Calculated properties

formula	space group	case	lab value	theory	V/N [Å³/atom]
tetragonal ZnSnO2	P4mm	at p = 2 GPa	-	r2SCAN+D3(BJ)	15.6
orthorhombic KScHf2O6	Amm2	-	-	DFT (PBEsol)	13.7
NbSi4C3Ge2	P3m1	at 9 GPa	-	DFT (PBEsol)	12.9
NiAs-type MoN	P63/mmc	-1.2% uniaxial strain along [0001]	unstrained MoN (P63mc): volume 10.01 Å³/atom (diffraction)	DFT (PBEsol)	9.7
tetragonal YInN2	P4/mmm	-	-	LAK	14.1
rhombohedral CaTi4O8	R-3m	-	-	DFT (PBEsol)	12.8
hexagonal AuAgPd2In2	P-6m2	-	-	DFT (PBE)	18.3
Y3Sc2InN6	Cm	-2% biaxial strain in the (001) plane	-	DFT (PBEsol)	12.7
trigonal In3GaSe3S	P3m1	-2% (0001) biaxial strain	-	PET-MAD-S 1.6+D3(BJ) (machine-learned potential)	26.6
rhombohedral Hf4TiC2N3	R3m	-0.75% [0001] uniaxial strain	-	DFT (r2SCAN)	11.5
beta-BaZn2P2	-	-	volume 21.37 Å³/atom (diffraction)	DFT (PBEsol)	20.6
trigonal Cd5MgS5Se	P3m1	at p = 0.5 GPa	-	DFT (PBE)	25.9
Ba2ZrTiO6	P4/mmm	-1% biaxial strain in the (110) plane	-	PET-MAD-S 1.6 (machine-learned potential)	13.6
tetragonal magnesium hydride	-	-	volume 10.27 Å³/atom (diffraction)	DFT (PBEsol)	10.0
hexagonal CoAg	P-6m2	-3.6% [1-100] uniaxial strain	-	DFT (PBEsol)	13.7
SnSi5	P21/m	-1% biaxial strain in the (001) plane	-	PET-MAD-S 1.6 (machine-learned potential)	22.0